First-principles data

We ran HISS on hcp Ni and found that its lowest optical phonon frequency at Γ (imaginary shown as negative) is 135.6 cm-1.
We ran DFT-r2SCAN on alpha-SnS (under an applied pressure of 3 GPa) and found that its longest Sn bond length in the first coordination shell is 2.638 Å and its (V − V_0)/V_0 is -8.550 %.
When Mg4PtPdGe2 (P-6m2) is calculated with DFT-PBEsol, the density of states N(E) averaged over approximately E_F ± 0.2 eV is 0.236 states/eV per atom, the VRH shear modulus G is 47.30 GPa, the aggregate Young's modulus Y (VRH) is 120.8 GPa, the elastic constant C11 is 180.4 GPa, the elastic constant C12 is 94.62 GPa and the elastic constant C13 is 33.72 GPa.
When CsOsF6 (R-3m) is calculated with DFT-HSE06, the lattice constant a is 8.153 Å, the length of lattice vector c is 8.257 Å, the mass per unit volume is 4.582 g/cm³, the average nearest-neighbor distance is 2.045 Å, the shortest center-to-vertex distance in the F coordination polyhedron is 1.880 Å and the longest F bond length in the first coordination shell is 1.880 Å.
We ran DFT-PBEsol on Ge2Si3C3 (P3m1) and found that its density of states N(E) averaged over approximately E_F ± 0.2 eV is 0.246 states/eV per atom.
When CsScO2 (P63/mmc) (lattice parameters set to CsLuO2 values) is calculated with DFT-HSE06, the lowest optical phonon frequency at Γ (imaginary shown as negative) is -26.99 cm-1.
We ran DFT (LDA) on CaCdAsH (P63mc) (under uniaxial strain of +1.5% in the [11-20] direction) (remark: doubtful) and found that its mean high-frequency relative permittivity is 9.935 and its directionally averaged long-wavelength refractive index is 3.152.
When NaBiTi2O6 (Pmm2) is calculated with HSE06+BSE, the E_b^exc of the direct-exciton ground state is 0.833 eV, the excitation energy of the lowest-lying bright excitonic state is 4.460 eV and the index of refraction at 589 nm (excitons included) is 2.349. Experimentally, NaBiTi2O6 (alloy, R3c) has a refractive index of 2.321 (film, transmission fringes).
When Cd3Zn2Se2Te3 (Imm2) (biaxial ε_∥ = -1%, (010) plane) is calculated with DFT-HSE06, the lattice constant a is 4.338 Å, the length of lattice vector b is 4.438 Å, the length of lattice vector c is 30.88 Å, the mass per unit volume is 5.634 g/cm³, the average nearest-neighbor distance is 2.659 Å and the shortest center-to-vertex distance in the Te coordination polyhedron is 2.657 Å.
We ran DFT-PBEsol on Pt2SSe (P-4m2) (-3% uniaxial strain along [110], other dimensions held) (remark: without LO-TO splitting) and found that its ω_max(Γ) is 451 cm-1.
We ran PBEsol+D3(BJ)-ATM+SOC on tetragonal rutile SnO2 (biaxial ε_∥ = -0.75%, (100) plane) and found that its computed minimum direct band gap is 1.134 eV. Experimentally, unstrained SnO2 (tetragonal, P42/mnm) has a band gap of 3.6 eV.
We ran DFT-r2SCAN on AlGa3P2Sb2 (C2) (biaxial ε_∥ = -3%, (100) plane) and found that its E_strain is 16.66 meV/atom and its average in-plane stress (σ_xx + σ_yy)/2 (tensile > 0) is -3.811 GPa.
When ScPOTeSe2 (P1) is calculated with DFT-PBEsol (remark: doubtful), the static ε_r is 15.4.
We ran MACE-MPA-0 (machine-learned potential) on PdAuNiSn2 (P3m1) (biaxial ε_∥ = +1%, (10-10) plane) (remark: without LO-TO splitting) and found that its ω_max(Γ) is 193 cm-1.
We ran HSE06+D3(BJ) on Bi2Te3-type In2Te3 (R-3m) (-1.2% uniaxial strain along [0001]) (remark: without LO-TO splitting) and found that its ω_max(Γ) is 160 cm-1.
We ran DFT-PBEsol on Cu2ZnSiO4 (C2/m) and found that its transverse acoustic velocity v_T in polycrystalline form is 3.287 km s⁻¹ and its Debye temperature Θ_D from the average sound velocity is 503.9 K.